With HSE06, we obtain for Lu2O3 in Ia-3 a volume of 14.0 Å³ per atom. When it is measured, the volume is 14.04 Å³/atom (diffraction).